crystal, symmetry, case, experiment, method, remark, computed energy gap [eV]
tetragonal CsK2RhO2 (cesium potassium rhodium oxide), "I4/mmm, #139", +3% (001) biaxial strain, -, HSE06, -, 2.7
tetragonal In4BiTe3 (indium bismuth telluride), "I4/mmm, #139", -, -, HSE06, -, 0.0
paramontroseite O2V, "Pnma, #62", under uniaxial strain of +1% in the [001] direction, unstrained O2V (monoclinic): band gap 0.7 eV (semiconducting phase below 67 C), PBEsol, -, 0.0
Pb2MgSnTe4, R3m, -, -, HSE06, -, 0.6
trigonal I4Sb4Se3Te, "P3m1, #156", -, -, TPSSh, -, 1.6
GeBr4, I-42m, at 1.5 GPa, -, RS-DDH, -, 5.3
orthorhombic ordered Ta0.6Nb0.4C, "Immm, #71", +0.75% (010) biaxial strain, -, HSE06, -, 0.0
rhombohedral Al3AsB4N6, "R3m, #160", +1.6% (0001) biaxial strain, -, HSE06, -, 0.0
Y8C2BiPb3, Amm2, "+1.6% biaxial strain in the (001) plane, other dimensions held", -, HSE06, -, 0.0
rhombohedral intermetallic Hf2NbMo3, "R-3m, #166", "(0001) biaxial strain, ε∥ = +2%, ε⊥ = 0", -, HSE06, -, 0.0
tetragonal ScCu4Sb2 (scandium copper antimonide), "P42/mnm, #136", -, -, r2SCAN, -, 0.0
CaFeOTe, P21/m, -1% biaxial strain in the (001) plane, -, PBEsol, -, 0.4
monoclinic YBi3Mo4N12 (yttrium bismuth molybdenum nitride), "C2, #5", -, -, vdW-DF3-opt2, -, 1.0
Li6PS5Cl, F-43m, -, "band gap 3.88 eV (powder, UV-vis diffuse reflectance)", sX-LDA, -, 3.0
monoclinic CrCo2Te4 (chromium cobalt telluride), "C2/m, #12", -, -, HSE06, -, 0.0
trigonal Ga2GeO6Si, "P31m, #157", external pressure of 12 GPa, -, vdW-DF2, -, 3.8
monoclinic BGa3N3Sb, "Cm, #8", external pressure of 9 GPa, -, HSE06, -, 0.0
cubic Co3Si (cobalt silicide), "Pm-3m, #221", FM state, "Co3Si (phase not stated): band gap 0 eV (metallic, no gap)", optB86b-vdW, -, 0.0
Fe3Cu5, P2/m, at 16 GPa, -, HSE06, -, 0.0
monoclinic In3Ga4AlP8 (indium gallium aluminum phosphide), "Pm, #6", [100]–[010] shear strain: +4.5%, -, GLLB-SC, -, 1.8
tetragonal CuCr2S4 (copper chromium sulfide), "I41/amd, #141", +1% (001) biaxial strain, "unstrained CuCr2S4 (spinel, Fd-3m): band gap 0 eV (metallic, no gap)", PBEsol, -, 0.0
CrB-type BMn, -, -1.6% (010) biaxial strain, "unstrained BMn (Pnma): band gap 0 eV (a metal, no gap)", HISS, -, 0.0
monoclinic AgCd2GaSe4 (silver cadmium gallium selenide), "Pm, #6", -, "AgCd2GaSe4 (phase not stated): band gap 1.7 eV (293 K, approximate value)", MS-PBEl, -, 0.0
LiO3, Imm2, -, -, vdW-DF-cx, -, 0.0
monoclinic CaZn5Se6 (calcium zinc selenide), "C2/m, #12", -, -, r2SCAN, -, 1.0
Sr5CaCd4, P4/mmm, -, -, r2SCAN, -, 0.0
C7H10NO5P, P-1, -, -, rVV10, -, 3.4
hexagonal TiNiGe (titanium nickel germanide), "P-62m, #189", -1.6% (10-10) biaxial strain, -, LDA, -, 0.0
monoclinic Pb2SnZnSe4 (lead tin zinc selenide), "Pm, #6", lattice parameters set to Pb2SnZnS4 values, -, r2SCANh, -, 1.3
ZrTaV4, Pmma, -, -, r2SCAN, -, 0.0
monoclinic BaTi2O5 (barium titanium oxide), "C2/m, #12", [100]–[010] shear strain: +1.12%, "unstrained BaTi2O5 (C2): band gap 3.4 eV (single crystal, optical absorption edge)", HSE06, "doubtful: the cells may differ in a second way, such as a distortion that only some of them made, so their differences needn't come from the stated change", 3.3
triclinic CdCu2Ga2S6Zn, "P1, #1", -1.2% (001) biaxial strain, -, DD-RSH-CAM, -, 2.3